Computed values

| crystal | symmetry | system | method | remark | atomic volume [Å3/atom] | measured |
|---|---|---|---|---|---|---|
| TaO$_{2}$Br | P4/mmm | - | GGA-PBEsol | - | 19.5 | - |
| Al5Sb3As2 | I-4m2 | - | PET-OMat-S (machine-learned potential) | - | 27.4 | - |
| WNbSe$_{4}$ | P$\bar{6}$m2 | - | PBE+D3(BJ) | - | 20.3 | - |
| W$_{3}$TaS$_{4}$Se$_{4}$ | P3m1 | - | GFN1-xTB (tight binding) | - | 17.8 | - |
| PbVAlO4 | Cmce | - | PBE+U | - | 12.9 | - |
| wurtzite ZnSe | P63mc | - | GGA-PBEsol | - | 22.3 | volume 22.39 Å³/atom (diffraction) |
| TiPbO$_{2}$S | Pmm2 | - | GGA-PBE | doubtful: it relaxed to a cell whose proportions differ from the given one's by over 8% | 17.2 | - |
| Ge$_{2}$Al$_{2}$Te$_{5}$ | P$\bar{3}$m1 | - | rev-vdW-DF2 | - | 27.2 | - |
| rock-salt LaN | Fm-3m | - | MACE-MPA-0 (machine-learned potential) | - | 18.6 | volume 18.62 Å³/atom (diffraction) |
| rutile-type ZrO2 | P42/mnm | - | SevenNet-l3i5 (machine-learned potential) | - | 13.3 | ZrO2 (P21/c): volume 11.72 Å³/atom (diffraction) |
| TbNi4Si | Cmmm | -1% biaxial strain in the (001) plane | PET-OMat-S (machine-learned potential) | - | 13.4 | - |
| ScBiO$_{3}$ | P3m1 | - | DFT-LDA | - | 12.8 | ScBiO3 (C2): volume 13.73 Å³/atom (diffraction) |